When monoclinic Mn1 S2 Zn1 (Cm) (biaxially strained by -1% in the (010) plane) is calculated with DFT (r2SCAN), the largest spin moment on one atom is 4.107 μB.

We ran hybrid DFT (HSE06) on hexagonal Br1 F1 Mg1 (P63/mmc) (+2.4% uniaxial deformation along [1-100]) and found that its computed band gap is 5.2 eV.

When orthorhombic C1 Ge1 Pb1 Sn1 (Pmm2) is calculated with PET-MAD-S 1.6 (machine-learned potential) (remark: doubtful: it relaxed to a cell whose proportions differ from the given one's by over 8%), the shear modulus (Hill average) is 21.55 GPa, the Young's modulus (Hill average) is 58.33 GPa, the Poisson's ratio (Hill average) is 0.354, the longitudinal speed of sound in a polycrystal is 3.612 km/s, the transverse speed of sound in a polycrystal is 1.719 km/s and the elastic Debye temperature is 201.3 K.

We ran DFT-PBE on monoclinic Ni3 Pt1 (P2/m) (P = 12 GPa) and found that its volume is 12 Å³/atom.

We ran hybrid DFT (HSE06) on cubic Ge1 Ti1 (F-43m) and found that its computed band gap is 0.7 eV.

When orthorhombic N2 V1 W1 (Imm2) (biaxially strained by -2% in the (010) plane) is calculated with DFT-PBEsol, the longest distance from N to its first shell of neighbours is 2.102 Å and the strain normal to the (010) plane is 0.920 %.

We ran DFT-PBEsol on orthorhombic O6 Pb1 Sr2 Zr1 (Pmm2) and found that its mean electron mass is 0.29 m_e.

We ran DFT-PBE on rhombohedral In1 N4 Sc1 Y2 (R-3m) (biaxially strained by +2% in the (10-10) plane) and found that its strain normal to the (10-10) plane is -1.145 %.

We ran DFT (r2SCAN) on Si8C7Ge (Pm) (-1.2% uniaxial strain along [001]) and found that its longest distance from Ge to its first shell of neighbours is 2.211 Å and its mean transverse strain is 0.193 %.

When FeCoB2 (P21/m) is calculated with DFT-PBEsol, the density of states within about 0.2 eV of the Fermi level is 0.669 states/eV per atom, the spin polarisation near the Fermi level is -67.32 % and the largest spin moment on one atom is 0.979 μB.

We ran PBE+D3(BJ)-ATM on hexagonal close-packed aluminium (initial structure: hcp) and found that its elastic constant C13 is 58.11 GPa, its elastic constant C33 is 129.5 GPa, its elastic constant C44 is 16.02 GPa, its energy relative to the P63/mmc structure is 19.29 meV/atom, its Poisson's ratio (Hill average) is 0.362 and its longitudinal speed of sound in a polycrystal is 6.441 km/s. In experiments on Al (Fm-3m), the longitudinal speed of sound is 6300 m/s (typical value). In experiments on Al (phase not stated), the Poisson's ratio is 0.34 (polycrystal, 73 K, annealed).

We ran DFT (LDA) on cubic K2SiF6 (potassium silicofluoride) (Fm-3m) (biaxially strained by +0.5% in the (111) plane) (remark: without LO-TO splitting) and found that its top optical phonon is 747 cm-1. When unstrained K2SiF6 (cubic, Fm-3m) is measured, the highest zone-centre phonon is 722 cm⁻¹ (powder, infrared and INS).

We ran MACE-MPA-0 (machine-learned potential) on rhombohedral Co3 Ru1 Si4 (R3) and found that its volume is 11 Å³/atom.

When rhombohedral ordered Sn0.125Si0.875 (R3m) is calculated with DFT-PBE, the lattice constant a is 3.965 Å, the lattice constant c is 39.02 Å, the density is 2.956 g/cm³, the mean distance to the nearest neighbour is 2.389 Å, the shortest distance from Si to its first shell of neighbours is 2.351 Å and the longest distance from Si to its first shell of neighbours is 2.615 Å.

When beta-magnesium dichloride is calculated with DFT (LDA) (remark: without LO-TO splitting), the top optical phonon is 365 cm-1.

We ran DFT-PBE on orthorhombic sodium tantalum oxide (Pnma) (+2% uniaxial deformation along [001]) and found that its longest distance from Ta to its first shell of neighbours is 2.007 Å and its mean transverse strain is -0.318 %.

When orthorhombic Ca3 P1 Sb1 (Pmm2) (-2.25% biaxial strain parallel to (010), zero out-of-plane strain) is calculated with DFT-PBEsol, the mean distance to the nearest neighbour is 2.865 Å, the shortest distance from P to its first shell of neighbours is 2.807 Å and the longest distance from P to its first shell of neighbours is 2.843 Å.

When orthorhombic O6 Si2 Sn1 (C222) is calculated with DFT (r2SCAN), the volume is 16 Å³/atom.

When monoclinic N3 Ti2 Zr1 (C2/m) (biaxially strained by +1.2% in the (010) plane) is calculated with DFT (r2SCAN), the volume is 11 Å³/atom.

We ran DFT (LDA) on a sheet of Hf2ZrTiN4Br4 (remark: doubtful) and found that its electron affinity is 5.2 eV.

We ran PBE+D3(BJ) on trigonal Ga3 In5 S2 Se6 (P3m1) (-1.6% uniaxial deformation along [0001]) and found that its mean electron mass is 0.08 m_e.

We ran PET-MAD-S 1.6 (machine-learned potential) on AlN (Fm-3m) and found that its volume is 8 Å³/atom. Experimentally, AlN (P63mc) has a volume of 10.43 Å³/atom (diffraction).

When orthorhombic Ge1 Si11 (Pmm2) is calculated with Tersoff (force field), the lowest optical phonon at the zone centre (negative if imaginary) is 97.14 cm⁻¹.

We ran DFT-PBE on L12 Fe3Ga (Pm-3m) (magnetic moments reversed on every other (111) plane) and found that its density of states within about 0.4 eV of the Fermi level is 1.077 states/eV per atom and its largest spin moment on one atom is 1.751 μB. Experiment gives Fe3Ga (Fm-3m) an ordered moment of 1.5 μB (for Fe, 298 K, site A).